{"formula": "FeCoP", "sg": "Pnma", "xc": "DFT (PBEsol)", "calculated band gap [eV]": 0.0}
{"formula": "Rb2SiBrI5", "sg": "I4mm", "xc": "HSE06@PBE", "calculated band gap [eV]": 1.0}
{"formula": "HfSnS2Se2", "sg": "C2, #5", "xc": "DFT (PBEsol)", "calculated band gap [eV]": 1.0}
{"formula": "ordered Mg0.5Zn0.5I2", "sg": "P2/m, #10", "case": "ultrathin sheet, 2 layers", "xc": "HSE06@PBE", "calculated band gap [eV]": 2.9}
{"formula": "minrecordite CaZnC2O6", "xc": "PBE0@PBE", "calculated band gap [eV]": 7.0}
{"formula": "RuO2", "sg": "I41/amd, #141", "xc": "DFT (PBEsol)", "calculated band gap [eV]": 0.0, "measured": "RuO2 (rutile, P42/mnm): band gap = 0 eV (metallic, no gap)"}
{"formula": "PbSi3GeC5", "sg": "R3m", "xc": "HSE06 hybrid DFT", "calculated band gap [eV]": 0.9}
{"formula": "HfPtS4", "case": "sheet", "xc": "HSE06 hybrid DFT", "calculated band gap [eV]": 2.1}
{"formula": "rock-salt BaSe", "sg": "Fm-3m", "case": "(001) surface, 9.9 Å film", "xc": "PBE+rVV10L", "calculated band gap [eV]": 1.8, "measured": "bulk BaSe (Fm-3m): band gap = 3.7 eV"}
{"formula": "(11-20) Ga2BAs3 surface", "sg": "P3m1, #156", "case": "7.7 Å film", "xc": "HSE06 hybrid DFT", "calculated band gap [eV]": 1.4}
{"formula": "ordered Si0.5Ge2.5N4", "sg": "R-3m, #166", "xc": "HSE06@PBE", "calculated band gap [eV]": 3.3}
{"formula": "cubic ScN", "xc": "HSE03", "calculated band gap [eV]": 0.8, "measured": "band gap = 1.2 eV (rock salt, ARPES)"}
{"formula": "Ga2Al3P2As3", "sg": "Imm2, #44", "xc": "HSEsol", "calculated band gap [eV]": 2.0}
{"formula": "SnPbO2", "sg": "P4/nmm, #129", "case": "ultrathin sheet, 2 layers", "xc": "DFT-LDA", "calculated band gap [eV]": 1.7}
{"formula": "Pb3S2Se", "sg": "P-3m1", "xc": "PW91", "calculated band gap [eV]": 0.5}
{"formula": "(11-20) VWCN surface", "sg": "R3m, #160", "case": "7.5 Å film", "xc": "DFT (PBEsol)", "calculated band gap [eV]": 0.0}
{"formula": "BaSrHf2O6", "sg": "Cmmm, #65", "xc": "B3LYP", "calculated band gap [eV]": 5.5}
{"formula": "YInN2", "sg": "I41/amd", "case": "(001) surface, 7.0 Å film", "xc": "HSE06 hybrid DFT", "remark": "doubtful: the step to a band edge, which was taken from another method's bands, may not hold here", "calculated band gap [eV]": 0.5}
{"formula": "LiCaP", "sg": "P-62m", "xc": "HSE06@PBE", "calculated band gap [eV]": 2.3}
{"formula": "BaSrCoNiO5", "sg": "Pmmm, #47", "xc": "TPSS", "calculated band gap [eV]": 0.0}
{"formula": "wurtzite InN", "sg": "P63mc", "case": "(11-20) surface, 3.5 Å film", "xc": "DFT (PBEsol)", "calculated band gap [eV]": 1.1, "measured": "bulk InN (P63mc): band gap = 0.7 eV (photoluminescence)"}
{"formula": "(100) ordered Sn0.5Ge0.5O2 surface", "sg": "Cmmm, #65", "case": "6.5 Å film", "xc": "PBE0@PBE", "calculated band gap [eV]": 3.2}
{"formula": "NiAg2Cu2Al5", "sg": "Cm, #8", "xc": "r2SCAN meta-GGA", "calculated band gap [eV]": 0.0}
{"formula": "PbCdS2O6", "sg": "Pm", "xc": "PBE0@PBE", "calculated band gap [eV]": 4.6}
{"formula": "Hf2Pt5NiSi8", "sg": "Pm, #6", "xc": "DFT (PBEsol)", "calculated band gap [eV]": 0.0}
{"formula": "sanmartinite (ZnWO4)", "case": "(001) facet, 7.5 Å film", "xc": "DFT (PBEsol)", "calculated band gap [eV]": 2.7}
{"formula": "TiSi", "case": "(010)-oriented film, about 8 Å thick, with Ta for the outermost Ti", "xc": "PW91", "calculated band gap [eV]": 0.0}
{"formula": "In3GaSe3S", "sg": "Pm, #6", "case": "ultrathin sheet, 1 layer", "xc": "PBE0@PBE", "calculated band gap [eV]": 3.1}
{"formula": "MgCdHgZnTe4", "sg": "I-4, #82", "xc": "PBE+D3(BJ)", "calculated band gap [eV]": 0.9}
{"formula": "(111) Ir2P surface", "sg": "Fm-3m, #225", "case": "16.1 Å film", "xc": "r2SCAN+rVV10", "calculated band gap [eV]": 0.0}
{"formula": "W3Se5S", "case": "ultrathin sheet", "xc": "DFT (PBE)", "calculated band gap [eV]": 1.7}
{"formula": "Zr2Ti2Te5Se3", "case": "ultrathin sheet", "xc": "revPBE", "calculated band gap [eV]": 0.0}